With DFT-r2SCAN, we obtain for alpha-Ga₄GeO₈ a lattice constant a of 12.22 Å, a lattice constant b of 3.003 Å, a lattice constant c of 9.400 Å and a β of the conventional cell of 125.1 °. In the lab, it shows a = 12.169, b = 3.005, c = 9.414 Å (diffraction, on the paper's own axes).

Calculations on Rh₆Ta₇ in R-3m with DFT-r2SCAN yield a lattice constant a of 5.206 Å, a lattice constant c of 26.65 Å, a density of 15.01 g/cm³, a mean distance to the nearest neighbour of 2.635 Å and a shortest distance between two atoms of 2.564 Å.

With DFT-HSE06, we obtain for AsCs₂Tl in P2₁/m a lattice constant a of 8.430 Å, a lattice constant b of 5.031 Å, a lattice constant c of 8.562 Å, a density of 5.322 g/cm³, a mean distance to the nearest neighbour of 3.298 Å and a β of the conventional cell of 110.5 °.

Calculations on OSn₂Ti₆ in P-3m1 with DFT-r2SCAN yield a lattice constant a of 5.915 Å and a lattice constant c of 4.765 Å.

With DFT-r2SCAN, we obtain for Al₂AsInP₂ in P6₃mc a lattice constant a of 4.001 Å and a lattice constant c of 19.87 Å.

Calculations on Na replacing Sr in MgO₆RhSr₂ in R-3 (sublattice concentration 1/6) with DFT-PBEsol (remark: not the ground state; doubtful) yield a lattice constant a of 5.543 Å, a lattice constant c of 13.38 Å, a mean distance from the doped site to its 12 nearest neighbours of 2.781 Å and a change in volume per atom of -0.951 %.

With DFT-r2SCAN, we obtain for Sb replacing Hg (site 1 of 3) in Hg₅Te₆Zn in Pmm2 (sublattice concentration 1/10) a lattice constant a of 4.583 Å, a lattice constant b of 14.18 Å, a lattice constant c of 6.510 Å, a mean distance from the doped site to its 4 nearest neighbours of 3.013 Å and a change in volume per atom of 2.690 %.

With DFT-HSE06, we obtain for wakefieldite (O₄VY) a lattice constant a of 7.124 Å and a lattice constant c of 6.262 Å. Experiment gives it a = 7.118, c = 6.289 Å (zircon, 293 K, diffraction).

With r²SCAN+D3(BJ), we obtain for Ag replacing Ta (site 1 of 2) in 4Hc-Se₂Ta (sublattice concentration 1/12) a lattice constant a of 3.467 Å, a lattice constant c of 25.56 Å, a mean distance from the doped site to its 6 nearest neighbours of 2.741 Å and a change in volume per atom of 0.826 %.

With DFT-r2SCAN, we obtain for Cd replacing Mo in Cr3Si-type Mo₃Si (sublattice concentration 1/24) a lattice constant a of 4.908 Å, a mean distance from the doped site to its 14 nearest neighbours of 2.884 Å and a change in volume per atom of 1.126 %.

With DFT-r2SCAN, we obtain for Hf3Ir2CuAl3 in P-62m a lattice constant a of 7.162 Å, a lattice constant c of 3.376 Å, a density of 11.79 g/cm³, a mean distance to the nearest neighbour of 2.630 Å and a shortest distance between two atoms of 2.495 Å.

With DFT-r2SCAN, we obtain for HfZr2Pd4As4 in P1 a lattice constant a of 3.914 Å, a lattice constant b of 6.629 Å and a lattice constant c of 7.696 Å.